DFT results

(110)-oriented RhRuNbSc surface (F4̄3m), d_slab = 13.4 Å / r2SCAN / surface energy per unit area 1.8 J m⁻²
AlMnY₃PS₆ (P1), middle one of the dopant pairs / HSE12 (remark: not the ground state) / calculated width of the largest electronic gap close to EF 0.756 eV / calculated electronic gap between occupied and empty levels 0.756 eV / total magnetization of the cell 8 μB / maximum local spin moment 4.154 μB
HfSe₃ (hafnium triselenide) (P2₁/m), hafnium-site vanadium, 1 of 8 replaced / rVV10 / density of states N(E) averaged over approximately EF ± 0.4 eV 0.197 states/eV per atom / spin polarisation in the vicinity of the Fermi level 17.45 % / total magnetization of the cell 0.578 μB / maximum local spin moment 0.757 μB
Hg₂MgO₃ (P1) / r2SCAN+D3(BJ) / average electron effective mass 0.81 m₀
Al₂CoFe (I4₁/amd) / PBEsol / density of states N(E) averaged over approximately EF ± 0.4 eV 0.768 states/eV per atom / spin polarisation in the vicinity of the Fermi level -37.80 % / maximum local spin moment 0.540 μB
Cu2ZnSnSe4 (I-42m) / HSE06 / calculated width of the largest electronic gap close to EF 0.702 eV / calculated electronic gap between occupied and empty levels 0.702 eV; vs experimental value: Cu2ZnSnSe4 (I-4): band gap = 1.0 eV
Chevrel-phase Mo₃S₄, sulfur-site chlorine (3-fold site), 1 of 16 replaced / optB86b-vdW / calculated width of the largest electronic gap close to EF 0.539 eV / calculated electronic gap between occupied and empty levels 0.000 eV; vs experimental value: undoped Mo3S4 (Mo6PbS8 type, R-3): band gap = 0 eV (a metal, no gap)
(010)-oriented Zn₂MgRb₂Se₄ surface (C2/m), d_slab = 8.0 Å / HSE06 / ionization potential (IP) 5.0 eV
Ni₇Pt₄Fe₅ (Pmmm) / vdW-DF2 / density of states N(E) averaged over approximately EF ± 0.4 eV 0.840 states/eV per atom / spin polarisation in the vicinity of the Fermi level -51.96 % / maximum local spin moment 2.912 μB
epsilon-Fe2N-type ditungsten carbide, tungsten-site cadmium, 1 of 18 replaced / HSE06 / density of states N(E) averaged over approximately EF ± 0.4 eV 0.372 states/eV per atom
TiHfSc₄O₁₀ (Cm), neutral titanium-on-scandium antisite defect (site 2 of 4), 48-atom host supercell / BEEF-vdW / calculated width of the largest electronic gap close to EF 3.189 eV / calculated electronic gap between occupied and empty levels 0.199 eV
(110)-oriented Cu₃AsSe₄ surface (Pmn2₁), d_slab = 10.1 Å / HSE06 (remark: doubtful: it includes the strain energy of another functional's geometry) / surface energy per unit area 0.4 J m⁻²
Pd₈Pt (I4/mmm), neutral palladium vacancy (next to 10 Pd and 2 Pt), 27-atom host supercell / TASK / density of states N(E) averaged over approximately EF ± 0.4 eV 1.597 states/eV per atom
HfZr4CN4 (Imm2), (010) surface, 9.1 Å film / r2SCAN+SOC (remark: doubtful: it includes the strain energy of another functional's geometry) / surface energy per unit area 1.6 J m⁻²
IrCs₂ClBr₅ (I4mm), iridium-site iron, 1 of 4 replaced / LDA / density of states N(E) averaged over approximately EF ± 0.4 eV 0.812 states/eV per atom / spin polarisation in the vicinity of the Fermi level -15.74 % / total magnetization of the cell 7.258 μB / maximum local spin moment 3.363 μB
HgZn₅S₆ (P1) / rVV10 / B0 65 GPa